Computed values

| crystal | symmetry | case | functional | remark | atomic volume [Å³/atom] | experiment |
|---|---|---|---|---|---|---|
| rock-salt PbSe | Fm-3m | +3% uniaxial strain along [110] | rev-vdW-DF2 | - | 29.7 | unstrained PbSe (Fm-3m): volume = 28.67 Å³/atom (298 K, diffraction) |
| NiPdCo | P3m1, no. 156 | under biaxial strain of +1.5% in the (11-20) plane | EAM (force field) | - | 12.8 | - |
| Ga$_5$InN$_6$ | Cm, no. 8 | - | r2SCAN | - | 12.1 | - |
| PtCo$_4$Fe$_3$ | Cmmm, no. 65 | - | MACE-MPA-0 (machine-learned potential) | - | 12.2 | - |
| Hf3Zr2O10 | R-3m | at 12 GPa | SevenNet-0 (machine-learned potential) | - | 10.6 | - |
| ZnPbTe$_2$ | I4/mcm, no. 140 | P = 1 GPa | SevenNet-0 (machine-learned potential) | - | 28.8 | - |
| ordered MoS$_{1.5}$Te$_{0.5}$ | Imm2, no. 44 | +1.6% axial strain in the [100] direction | PET-MAD-S 1.6+D3(BJ) (machine-learned potential) | - | 20.1 | - |
| ordered Hg$_{0.5}$Zn$_{0.5}$Te | P3m1, no. 156 | - | PET-OMat-S (machine-learned potential) | - | 33.2 | - |
| TiSiC2 | P3m1 | -2% biaxial strain in the (0001) plane | r2SCAN | - | 11.4 | - |
| Na3Hg | Fm-3m | - | PBEsol | - | 27.3 | - |
| ordered Sn$_{0.1}$Si$_{0.4}$Ge$_{0.5}$ | Imm2, no. 44 | under biaxial strain of -2% in the (001) plane | PET-OMAD-S (machine-learned potential) | - | 22.0 | - |
| AlCuNiCo | F-43m, no. 216 | - | MACE-MPA-0 (machine-learned potential) | not the ground state | 11.6 | - |
| monoclinic ZrLi$_2$O$_3$ | - | under biaxial strain of -1.5% in the (001) plane | rigid-ion Morse (force field) | - | 9.9 | - |
| BC$_2$N | P222$_1$, no. 17 | - | PBEsol | - | 5.8 | - |
| SnSi$_5$C$_6$ | P3m1, no. 156 | +1.5% axial strain in the [0001] direction | GFN1-xTB (tight binding) | - | 11.7 | - |
| Zn2Sn2P3As | C2 | +2% biaxial strain in the (010) plane | PBE | - | 24.7 | - |
| CaMg14Nb | P-6m2 | - | PET-OMat-S (machine-learned potential) | - | 23.1 | - |
| ordered Si$_{0.5}$Ge$_{0.5}$ | P-6m2, no. 187 | P = 0.5 GPa | PBE | - | 21.9 | - |
| TiCuLi$_2$NaSe$_4$ | P-42m, no. 111 | - | PBE | - | 25.3 | - |
| NiPtGe$_2$ | P2$_1$/c, no. 14 | - | CHGNet 0.3.0 (machine-learned potential) | doubtful: it relaxed to a cell whose proportions differ from the given one's by over 8% | 15.5 | - |
| Ag$_3$Ir | Pnnm, no. 58 | - | PET-OMat-S (machine-learned potential) | - | 16.7 | - |
| Li4Co3Ge | R32 | - | PBE | - | 13.2 | - |
| ordered AlAs$_{0.5}$P$_{0.5}$ | P3m1, no. 156 | - | r2SCAN | - | 21.7 | - |
| Mn2Fe4CdSn | R-3m | - | PBE | - | 13.9 | - |